Simulation summary

r2SCAN+SOC run on Pd2CuIn4 (R-3m, no. 166) finished: density of states within about 0.4 eV of the Fermi level = 0.414 states/eV per atom
AM05 run on Ga3As2Sb (R3, no. 146), neutral Ga vacancy (site 4 of 4), 24 atoms per supercell (remark: doubtful: the moment doesn't fit the electron count, so bands are partly filled on this k-mesh) finished: computed gap between filled and empty levels = 0.000 eV
r2SCAN+rVV10 run on orthorhombic CaTiO3 (Pnma), Sc substituting for Ca, 1 in 8 (remark: doubtful) finished: net spin moment of the cell = 0.478 μB, largest spin moment on one atom = 0.057 μB
r2SCAN+rVV10 run on HfAuAg (P4/nmm, no. 129), Ni replacing Au, site fraction 1/8 finished: density of states within about 0.4 eV of the Fermi level = 0.394 states/eV per atom
r2SCAN+D3(BJ) run on NbMoSSe3 (Pmm2, no. 25), As replacing S, site fraction 1/4 finished: density of states within about 0.4 eV of the Fermi level = 0.500 states/eV per atom
r²SCAN run on Ag5Cu2 (C2/m) finished: shortest distance between two atoms = 2.467 Å
HSE06 run on In4GaAlN6 (R3, no. 146) finished: computed widest gap near the Fermi level = 1.498 eV, computed gap between filled and empty levels = 1.498 eV
r²SCAN run on SrZn3Ga9 (P-1, no. 2), neutral Ga vacancy (next to 10 Ga, 1 Sr and 3 Zn), 26 atoms per supercell finished: density of states within about 0.4 eV of the Fermi level = 0.334 states/eV per atom
GGA-PBEsol run on orthorhombic perovskite KNbO3, Ru replacing Nb, site fraction 1/8 finished: computed gap between filled and empty levels = 0.529 eV
LDA run on NbMo3Se4Te4 (P3m1), Cr substituting for Mo (next to 6 Se), 1 in 9 (remark: doubtful: a missing or small moment may come from starting with too little spin, or none) finished: net spin moment of the cell = 0.038 μB
vdW-DF-cx run on TaO2 (I4_1/a, no. 88), Nb replacing Ta, site fraction 1/8 finished: computed widest gap near the Fermi level = 1.670 eV, computed gap between filled and empty levels = 0.034 eV; vs experiment: TaO2 (P42/mnm): band gap = 0.3 eV (film, spectroscopic ellipsometry)
r²SCAN run on NiBi (Cmcm, no. 63) finished: formation energy = 0.14 eV/atom; vs experiment: NiBi (P63/mmc): formation enthalpy = -1.85 kcal/mol (298 K)
vdW-DF3-opt1 run on Na4Cd4P2BiSb (Pm, no. 6) (remark: doubtful: it includes the strain energy of another functional's geometry) finished: energy of mixing from Na2Cd2PSb and Na2Cd2PBi in the R3m structure = 0.764 meV/atom
HSE06 run on Y2CN2O2 (P6_3/mmc, no. 194), neutral O self-interstitial, 42 atoms per supercell finished: computed widest gap near the Fermi level = 4.611 eV, computed gap between filled and empty levels = 4.611 eV
MS-B86bl run on B2 VRu, Sr replacing vanadium, site fraction 1/16 finished: substitution energy = 4.07 eV
HSE06 run on La3Pt2Ge4(010) slab (C2/m, no. 12), 8.7 Å thick (remark: doubtful: it includes the strain energy of another functional's geometry) finished: surface energy = 1.23 J/m2
HSE06 run on Sn5Ge5Si2 (Pm), In substituting for Ge (next to 1 Ge and 3 Sn), 1 in 10 finished: density of states within about 0.4 eV of the Fermi level = 0.135 states/eV per atom
HISS+SOC run on LaBiO3 (P2_1/c, no. 14) finished: computed smallest direct gap = 2.881 eV
TM run on D019 WCo3 (P63/mmc), Zn substituting for W, 16.7% Zn finished: density of states within about 0.4 eV of the Fermi level = 0.932 states/eV per atom, spin polarisation near the Fermi level = -16.53 %, net spin moment of the cell = 9.013 μB, largest spin moment on one atom = 0.664 μB
r²SCAN run on RaPdO2 (Cmcm), P substituting for O, 1 in 16 finished: substitution energy = 3.11 eV
r²SCAN run on Zr2RhNi6 (C2/m, no. 12) finished: density of states within about 0.2 eV of the Fermi level = 0.929 states/eV per atom
LDA run on NbMoSe4 (C2/m), sheet, 2 layers finished: computed band gap = 0.00 eV
optB86b-vdW run on CaNi5Al7 (Imm2, no. 44), neutral Al on the Ni site (next to 6 Al and 4 Ni), 26 atoms per supercell finished: density of states within about 0.4 eV of the Fermi level = 0.405 states/eV per atom
HSE06 run on MgZn2-type YbCd2 finished: computed band gap = 0.00 eV